Task: estimate the r2SCAN result for Ca5Ti2N6 [Cm].
Answer: formation energy -1.41 eV per atom

Q: What does r2SCAN give for KNaPtAs2 [P21/c]?
A: The magnetization M is 0.00 μ_B/atom.

Task: estimate the r2SCAN result for defect chalcopyrite MnGa2S4.
Answer: shear modulus of elasticity 24.4 GPa and Young's modulus of elasticity 62 GPa

Q: What does r2SCAN give for TiV3C4 [Pm-3m]?
A: The magnetization M is 0.00 μ_B/atom.

Q: What does HSE06 give for RbAuF4 [I4/mcm]?
A: The volume is 20.0 Å³/atom.
Experiment gives RbAuF4 (I4/mcm) a volume of 18.86 Å³/atom (diffraction).

Task: estimate the r2SCAN result for CaCN2 [Cmc21].
Answer: theoretical density 2.88 g cm⁻³, energy relative to competing phases 293 meV per atom and cohesive energy (E_coh) 5.55 eV per atom
In the lab, CaCN2 (hexagonal, R-3m) shows a density of 2.29 g/cm³ (298 K).

Task: estimate the r2SCAN result for MnPdAs [P4/nmm].
Answer: site magnetic moment (max.) 4.04 μ_B, magnetisation μ_0M 0.96 T, magnitude of the spin polarisation of the Fermi-level density of states 83 % and energy change from FM to the most stable non-FM ordering 60 meV per magnetic atom

Q: What does r2SCAN give for RbNa2Mn3P3 [P4/nmm]?
A: The magnetization M is 0.00 μ_B/atom.

Q: What does r2SCAN give for CaVMoO6 [Cm] (remark: the magnetic order is undecided)?
A: The site magnetic moment (max.) is 0.47 μ_B, the magnetisation μ_0M is 0.10 T and the energy change from FM to the most stable non-FM ordering is 1 meV per magnetic atom.

Q: What does r²SCAN+rVV10 give for Ag3AuO2 [C2/m]?
A: The volume is 17.1 Å³/atom.

Task: estimate the HSE06 result for Al3PSe3 [Cm].
Answer: volume 23.6 Å³/atom

Task: estimate the HSE06 result for NaLaS2 [P4/mmm].
Answer: calculated bandgap energy 1.54 eV

Task: estimate the r2SCAN result for Mg2ZnN2 [I4/mmm].
Answer: calculated bandgap energy 1.80 eV

Q: What does r2SCAN give for CoNi5In2 [Amm2]?
A: The site magnetic moment (max.) is 1.78 μ_B, the magnetisation μ_0M is 0.00 T, the magnitude of the spin polarisation of the Fermi-level density of states is 0.0 % and the energy change from FM to the most stable non-FM ordering is -97 meV per magnetic atom.

Task: estimate the r²SCAN+rVV10 result for CsTiCl3 [Cmcm].
Answer: theoretical density 3.52 g cm⁻³, energy relative to competing phases -49 meV per atom and cohesive energy (E_coh) 4.07 eV per atom

Task: estimate the r²SCAN+rVV10 result for KTlO2 [I4/mcm].
Answer: formation energy -1.06 eV per atom